Within PBEsol on HSE06 bands + SOC, SiP (P-3m1) (-1% biaxial strain in the (0001) plane) is found to have an isotropic average of the electron mobility at T = 300 K of 203.8 cm² V⁻¹ s⁻¹, an electron mobility at 300 K averaged over directions in the strained plane of 185.1 cm² V⁻¹ s⁻¹, an out-of-plane electron mobility at 300 K under in-plane strain of 241.1 cm² V⁻¹ s⁻¹, a μ_p at 300 K (isotropic average) of 193.4 cm² V⁻¹ s⁻¹, an average hole drift mobility in the plane of strain at 300 K of 62.39 cm² V⁻¹ s⁻¹ and a μ_h,⊥ (⊥ to strained plane, T = 300 K) of 455.4 cm² V⁻¹ s⁻¹.
RbNa2P (Fm-3m) was studied in PBEsol on HSE06 bands + SOC, where its isotropic average of the electron mobility at T = 300 K equals 271.4 cm² V⁻¹ s⁻¹.
Zn3S2Se (R3m) (+1.5% (0001) biaxial strain) was studied in PBEsol on HSE06 bands + SOC, where its isotropic average of the electron mobility at T = 300 K equals 445.6 cm² V⁻¹ s⁻¹, its electron mobility at 300 K averaged over directions in the strained plane equals 445.5 cm² V⁻¹ s⁻¹, its out-of-plane electron mobility at 300 K under in-plane strain equals 445.8 cm² V⁻¹ s⁻¹, its μ_p at 300 K (isotropic average) equals 44.77 cm² V⁻¹ s⁻¹, its average hole drift mobility in the plane of strain at 300 K equals 63.77 cm² V⁻¹ s⁻¹ and its μ_h,⊥ (⊥ to strained plane, T = 300 K) equals 6.752 cm² V⁻¹ s⁻¹.
BSe (boron monoselenide) (R-3m) was studied in PBEsol on HSE06 bands + SOC, where its isotropic average of the electron mobility at T = 300 K equals 468.8 cm² V⁻¹ s⁻¹, its μ_e,ab (300 K) equals 511.0 cm² V⁻¹ s⁻¹, its μ_e,∥c (300 K) equals 384.5 cm² V⁻¹ s⁻¹, its μ_p at 300 K (isotropic average) equals 314.7 cm² V⁻¹ s⁻¹ and its μ_h,ab (300 K) equals 188.9 cm² V⁻¹ s⁻¹.
Within PBEsol on HSE06 bands + SOC, CsRbLi2Se2 (P4mm) is found to have an isotropic average of the electron mobility at T = 300 K of 80.01 cm² V⁻¹ s⁻¹, a μ_e,ab (300 K) of 81.03 cm² V⁻¹ s⁻¹ and a μ_e,∥c (300 K) of 77.98 cm² V⁻¹ s⁻¹.
ordered LiMg0.5Cd0.5As (P-4m2) was studied in PBEsol on HSE06 bands + SOC, where its isotropic average of the electron mobility at T = 300 K equals 852.6 cm² V⁻¹ s⁻¹, its μ_e,ab (300 K) equals 926.7 cm² V⁻¹ s⁻¹, its μ_e,∥c (300 K) equals 704.5 cm² V⁻¹ s⁻¹, its μ_p at 300 K (isotropic average) equals 111.8 cm² V⁻¹ s⁻¹, its μ_h,ab (300 K) equals 121.6 cm² V⁻¹ s⁻¹ and its hole mobility along the c axis at 300 K equals 92.19 cm² V⁻¹ s⁻¹.
Within PBEsol on HSE06 bands + SOC, BeHgS2 (P-4m2) (ε_[001] = -2.25%, uniaxial) (remark: doubtful) is found to have an isotropic average of the electron mobility at T = 300 K of 211.3 cm² V⁻¹ s⁻¹, an electron mobility along the stress direction at 300 K of 225.1 cm² V⁻¹ s⁻¹, a μ_n (⊥ stress, avg., 300 K) of 204.4 cm² V⁻¹ s⁻¹, a μ_p at 300 K (isotropic average) of 34.79 cm² V⁻¹ s⁻¹, a 300 K mobility of holes in the loading direction of 42.67 cm² V⁻¹ s⁻¹ and an average μ_h normal to the stress axis at 300 K of 30.85 cm² V⁻¹ s⁻¹.
wurtzite ZnO (P63mc) (+5.4% shear strain between [1-100] and [11-20]) was studied in PBEsol on HSE06 bands + SOC, where its isotropic average of the electron mobility at T = 300 K equals 337.6 cm² V⁻¹ s⁻¹. Experimentally, unstrained ZnO (adamantine, P63mc) has an electron mobility of 200 cm²/(V s) (300 K, Hall mobility).
InAlS3 (R3m) (+1.5% (0001) biaxial strain) was studied in PBEsol on HSE06 bands + SOC, where its isotropic average of the electron mobility at T = 300 K equals 197.4 cm² V⁻¹ s⁻¹, its electron mobility at 300 K averaged over directions in the strained plane equals 218.7 cm² V⁻¹ s⁻¹ and its out-of-plane electron mobility at 300 K under in-plane strain equals 154.9 cm² V⁻¹ s⁻¹.
BeZnSe2 (I-42d) was studied in PBEsol on HSE06 bands + SOC, where its isotropic average of the electron mobility at T = 300 K equals 251.4 cm² V⁻¹ s⁻¹, its μ_e,ab (300 K) equals 282.4 cm² V⁻¹ s⁻¹, its μ_e,∥c (300 K) equals 189.4 cm² V⁻¹ s⁻¹, its μ_p at 300 K (isotropic average) equals 84.89 cm² V⁻¹ s⁻¹, its μ_h,ab (300 K) equals 84.19 cm² V⁻¹ s⁻¹ and its hole mobility along the c axis at 300 K equals 86.27 cm² V⁻¹ s⁻¹.
GeSi3 (Pmmn) was studied in PBEsol on HSE06 bands + SOC (remark: doubtful), where its isotropic average of the electron mobility at T = 300 K equals 725.0 cm² V⁻¹ s⁻¹, its electron mobility at 300 K averaged over directions in the strained plane equals 716.1 cm² V⁻¹ s⁻¹, its out-of-plane electron mobility at 300 K under in-plane strain equals 742.9 cm² V⁻¹ s⁻¹, its μ_p at 300 K (isotropic average) equals 1052 cm² V⁻¹ s⁻¹, its average hole drift mobility in the plane of strain at 300 K equals 1060 cm² V⁻¹ s⁻¹ and its μ_h,⊥ (⊥ to strained plane, T = 300 K) equals 1034 cm² V⁻¹ s⁻¹.
WMoS3Se (P3m1) was studied in PBEsol on HSE06 bands + SOC, where its isotropic average of the electron mobility at T = 300 K equals 233.2 cm² V⁻¹ s⁻¹, its μ_e,ab (300 K) equals 349.8 cm² V⁻¹ s⁻¹, its μ_e,∥c (300 K) equals 0.056 cm² V⁻¹ s⁻¹, its electron mobility along the stress direction at 300 K equals 0.056 cm² V⁻¹ s⁻¹, its μ_n (⊥ stress, avg., 300 K) equals 349.8 cm² V⁻¹ s⁻¹ and its μ_p at 300 K (isotropic average) equals 333.6 cm² V⁻¹ s⁻¹.
Within PBEsol on HSE06 bands + SOC, ordered Ba0.5Sr0.5Te (P4/mmm) (ε_[001] = +2%, uniaxial) is found to have an isotropic average of the electron mobility at T = 300 K of 48.51 cm² V⁻¹ s⁻¹, an electron mobility along the stress direction at 300 K of 41.89 cm² V⁻¹ s⁻¹ and a μ_n (⊥ stress, avg., 300 K) of 51.82 cm² V⁻¹ s⁻¹.
B1 magnesium selenide was studied in PBEsol on HSE06 bands + SOC, where its isotropic average of the electron mobility at T = 300 K equals 140.9 cm² V⁻¹ s⁻¹, its electron mobility at 300 K averaged over directions in the strained plane equals 140.9 cm² V⁻¹ s⁻¹, its out-of-plane electron mobility at 300 K under in-plane strain equals 140.9 cm² V⁻¹ s⁻¹, its μ_p at 300 K (isotropic average) equals 22.71 cm² V⁻¹ s⁻¹, its average hole drift mobility in the plane of strain at 300 K equals 22.71 cm² V⁻¹ s⁻¹ and its μ_h,⊥ (⊥ to strained plane, T = 300 K) equals 22.71 cm² V⁻¹ s⁻¹.
Within PBEsol on HSE06 bands + SOC, wurtzite beryllium monoxide (P63mc) (ε_[11-20] = +2%, uniaxial) is found to have an isotropic average of the electron mobility at T = 300 K of 457.6 cm² V⁻¹ s⁻¹, an electron mobility along the stress direction at 300 K of 467.1 cm² V⁻¹ s⁻¹ and a μ_n (⊥ stress, avg., 300 K) of 452.8 cm² V⁻¹ s⁻¹.
ZrRuTe (F-43m) (+2.4% uniaxial strain along [111]) was studied in PBEsol on HSE06 bands + SOC, where its isotropic average of the electron mobility at T = 300 K equals 173.8 cm² V⁻¹ s⁻¹, its electron mobility along the stress direction at 300 K equals 221.5 cm² V⁻¹ s⁻¹, its μ_n (⊥ stress, avg., 300 K) equals 149.9 cm² V⁻¹ s⁻¹, its μ_p at 300 K (isotropic average) equals 158.0 cm² V⁻¹ s⁻¹, its 300 K mobility of holes in the loading direction equals 89.43 cm² V⁻¹ s⁻¹ and its average μ_h normal to the stress axis at 300 K equals 192.2 cm² V⁻¹ s⁻¹.
Within PBEsol on HSE06 bands + SOC, GaSb (gallium(III) antimonide) is found to have an isotropic average of the electron mobility at T = 300 K of 48490 cm² V⁻¹ s⁻¹, an electron mobility at 300 K averaged over directions in the strained plane of 48490 cm² V⁻¹ s⁻¹, an out-of-plane electron mobility at 300 K under in-plane strain of 48490 cm² V⁻¹ s⁻¹, a μ_p at 300 K (isotropic average) of 962.4 cm² V⁻¹ s⁻¹, an average hole drift mobility in the plane of strain at 300 K of 962.4 cm² V⁻¹ s⁻¹ and a μ_h,⊥ (⊥ to strained plane, T = 300 K) of 962.4 cm² V⁻¹ s⁻¹. In the lab, it shows an electron mobility of 0.5 m²/(V s) (300 K, pure) and a hole mobility of 1400 cm²/(V s) (ZnS type).
KSr2SbO (P4/mmm) was studied in PBEsol on HSE06 bands + SOC, where its isotropic average of the electron mobility at T = 300 K equals 130.8 cm² V⁻¹ s⁻¹, its μ_e,ab (300 K) equals 64.17 cm² V⁻¹ s⁻¹, its μ_e,∥c (300 K) equals 264.0 cm² V⁻¹ s⁻¹, its μ_p at 300 K (isotropic average) equals 83.57 cm² V⁻¹ s⁻¹, its μ_h,ab (300 K) equals 96.83 cm² V⁻¹ s⁻¹ and its hole mobility along the c axis at 300 K equals 57.05 cm² V⁻¹ s⁻¹.
InS (indium(II) sulfide) (R3m) was studied in PBEsol on HSE06 bands + SOC, where its isotropic average of the electron mobility at T = 300 K equals 593.5 cm² V⁻¹ s⁻¹, its μ_e,ab (300 K) equals 533.9 cm² V⁻¹ s⁻¹, its μ_e,∥c (300 K) equals 712.8 cm² V⁻¹ s⁻¹, its μ_p at 300 K (isotropic average) equals 76.52 cm² V⁻¹ s⁻¹, its μ_h,ab (300 K) equals 24.25 cm² V⁻¹ s⁻¹ and its hole mobility along the c axis at 300 K equals 181.1 cm² V⁻¹ s⁻¹. Experiment gives InS (Pnnm) an electron mobility of 50 cm²/(V s) (single crystal, 295 K, Hall mobility, Hall effect). Experiment gives InS (orthorhombic, Pnnm) an electron mobility of 50 cm²/(V s).
chalcopyrite zinc tin diphosphide (I-42d) (external pressure of 1 GPa) was studied in PBEsol on HSE06 bands + SOC, where its isotropic average of the electron mobility at T = 300 K equals 3719 cm² V⁻¹ s⁻¹, its μ_e,ab (300 K) equals 3850 cm² V⁻¹ s⁻¹, its μ_e,∥c (300 K) equals 3458 cm² V⁻¹ s⁻¹, its μ_p at 300 K (isotropic average) equals 263.6 cm² V⁻¹ s⁻¹, its μ_h,ab (300 K) equals 269.2 cm² V⁻¹ s⁻¹ and its hole mobility along the c axis at 300 K equals 252.5 cm² V⁻¹ s⁻¹. In the lab, ZnSnP2 (chalcopyrite, I-42d) at ambient pressure shows a hole mobility of 55 cm²/(V s).
α-AgGaO2 (R-3m) (-3% biaxial strain in the (0001) plane) was studied in PBEsol on HSE06 bands + SOC, where its isotropic average of the electron mobility at T = 300 K equals 212.9 cm² V⁻¹ s⁻¹, its electron mobility at 300 K averaged over directions in the strained plane equals 150.7 cm² V⁻¹ s⁻¹, its out-of-plane electron mobility at 300 K under in-plane strain equals 337.2 cm² V⁻¹ s⁻¹, its μ_p at 300 K (isotropic average) equals 42.33 cm² V⁻¹ s⁻¹, its average hole drift mobility in the plane of strain at 300 K equals 41.71 cm² V⁻¹ s⁻¹ and its μ_h,⊥ (⊥ to strained plane, T = 300 K) equals 43.57 cm² V⁻¹ s⁻¹.
Sc3AlN4 (R-3m) was studied in PBEsol on HSE06 bands + SOC, where its isotropic average of the electron mobility at T = 300 K equals 716.4 cm² V⁻¹ s⁻¹, its μ_e,ab (300 K) equals 738.5 cm² V⁻¹ s⁻¹, its μ_e,∥c (300 K) equals 672.3 cm² V⁻¹ s⁻¹, its electron mobility at 300 K averaged over directions in the strained plane equals 738.5 cm² V⁻¹ s⁻¹, its out-of-plane electron mobility at 300 K under in-plane strain equals 672.3 cm² V⁻¹ s⁻¹ and its μ_p at 300 K (isotropic average) equals 427.4 cm² V⁻¹ s⁻¹.
Within PBEsol on HSE06 bands + SOC, ordered Ga0.5Al0.5P (R3m) (external pressure of 4.5 GPa) is found to have an isotropic average of the electron mobility at T = 300 K of 378.6 cm² V⁻¹ s⁻¹, a μ_e,ab (300 K) of 357.6 cm² V⁻¹ s⁻¹, a μ_e,∥c (300 K) of 420.6 cm² V⁻¹ s⁻¹, a μ_p at 300 K (isotropic average) of 174.8 cm² V⁻¹ s⁻¹, a μ_h,ab (300 K) of 191.3 cm² V⁻¹ s⁻¹ and a hole mobility along the c axis at 300 K of 141.6 cm² V⁻¹ s⁻¹.
ordered CdS0.5Se0.5 (R3m) (-1.5% (0001) biaxial strain) was studied in PBEsol on HSE06 bands + SOC, where its isotropic average of the electron mobility at T = 300 K equals 557.2 cm² V⁻¹ s⁻¹, its electron mobility at 300 K averaged over directions in the strained plane equals 551.4 cm² V⁻¹ s⁻¹, its out-of-plane electron mobility at 300 K under in-plane strain equals 568.7 cm² V⁻¹ s⁻¹, its μ_p at 300 K (isotropic average) equals 59.18 cm² V⁻¹ s⁻¹, its average hole drift mobility in the plane of strain at 300 K equals 79.47 cm² V⁻¹ s⁻¹ and its μ_h,⊥ (⊥ to strained plane, T = 300 K) equals 18.58 cm² V⁻¹ s⁻¹.
MgHgO2 (R-3m) (+1.2% uniaxial strain along [0001]) was studied in PBEsol on HSE06 bands + SOC, where its isotropic average of the electron mobility at T = 300 K equals 129.0 cm² V⁻¹ s⁻¹, its electron mobility along the stress direction at 300 K equals 64.06 cm² V⁻¹ s⁻¹ and its μ_n (⊥ stress, avg., 300 K) equals 161.4 cm² V⁻¹ s⁻¹.
half-Heusler NbRuSb was studied in PBEsol on HSE06 bands + SOC, where its isotropic average of the electron mobility at T = 300 K equals 418.4 cm² V⁻¹ s⁻¹, its electron mobility at 300 K averaged over directions in the strained plane equals 418.4 cm² V⁻¹ s⁻¹, its out-of-plane electron mobility at 300 K under in-plane strain equals 418.4 cm² V⁻¹ s⁻¹, its μ_p at 300 K (isotropic average) equals 110.5 cm² V⁻¹ s⁻¹, its average hole drift mobility in the plane of strain at 300 K equals 110.5 cm² V⁻¹ s⁻¹ and its μ_h,⊥ (⊥ to strained plane, T = 300 K) equals 110.5 cm² V⁻¹ s⁻¹.
InGa2P2As (I-4m2) (at 6 GPa) was studied in PBEsol on HSE06 bands + SOC, where its isotropic average of the electron mobility at T = 300 K equals 717.8 cm² V⁻¹ s⁻¹, its μ_e,ab (300 K) equals 893.1 cm² V⁻¹ s⁻¹, its μ_e,∥c (300 K) equals 367.2 cm² V⁻¹ s⁻¹, its μ_p at 300 K (isotropic average) equals 455.8 cm² V⁻¹ s⁻¹, its μ_h,ab (300 K) equals 493.5 cm² V⁻¹ s⁻¹ and its hole mobility along the c axis at 300 K equals 380.4 cm² V⁻¹ s⁻¹.
MgZn3S4 (P-43m) (-3% biaxial strain in the (001) plane) was studied in PBEsol on HSE06 bands + SOC, where its isotropic average of the electron mobility at T = 300 K equals 386.9 cm² V⁻¹ s⁻¹, its electron mobility at 300 K averaged over directions in the strained plane equals 383.2 cm² V⁻¹ s⁻¹, its out-of-plane electron mobility at 300 K under in-plane strain equals 394.3 cm² V⁻¹ s⁻¹, its μ_p at 300 K (isotropic average) equals 44.22 cm² V⁻¹ s⁻¹, its average hole drift mobility in the plane of strain at 300 K equals 46.15 cm² V⁻¹ s⁻¹ and its μ_h,⊥ (⊥ to strained plane, T = 300 K) equals 40.34 cm² V⁻¹ s⁻¹.
ordered Mg0.75Zn0.25O (I-42m) was studied in PBEsol on HSE06 bands + SOC, where its isotropic average of the electron mobility at T = 300 K equals 173.8 cm² V⁻¹ s⁻¹, its μ_e,ab (300 K) equals 174.4 cm² V⁻¹ s⁻¹ and its μ_e,∥c (300 K) equals 172.5 cm² V⁻¹ s⁻¹.
RbRhS2 (R3m) was studied in PBEsol on HSE06 bands + SOC, where its isotropic average of the electron mobility at T = 300 K equals 108.4 cm² V⁻¹ s⁻¹, its μ_e,ab (300 K) equals 135.7 cm² V⁻¹ s⁻¹, its μ_e,∥c (300 K) equals 53.79 cm² V⁻¹ s⁻¹, its μ_p at 300 K (isotropic average) equals 15.77 cm² V⁻¹ s⁻¹, its μ_h,ab (300 K) equals 19.74 cm² V⁻¹ s⁻¹ and its hole mobility along the c axis at 300 K equals 7.836 cm² V⁻¹ s⁻¹.
2H-tungsten(IV) selenide (under +3.6% shear between [11-20] and [0001]) was studied in PBEsol on HSE06 bands + SOC (remark: doubtful), where its isotropic average of the electron mobility at T = 300 K equals 205.1 cm² V⁻¹ s⁻¹. In experiments on unstrained WSe2 (P63/mmc), the electron mobility is 100 cm²/(V s).
Within PBEsol on HSE06 bands + SOC, Ba2PtSe (P4/mmm) (remark: doubtful) is found to have an isotropic average of the electron mobility at T = 300 K of 46.04 cm² V⁻¹ s⁻¹, a μ_e,ab (300 K) of 66.46 cm² V⁻¹ s⁻¹, a μ_e,∥c (300 K) of 5.204 cm² V⁻¹ s⁻¹, a μ_p at 300 K (isotropic average) of 61.38 cm² V⁻¹ s⁻¹, a μ_h,ab (300 K) of 68.81 cm² V⁻¹ s⁻¹ and a hole mobility along the c axis at 300 K of 46.53 cm² V⁻¹ s⁻¹.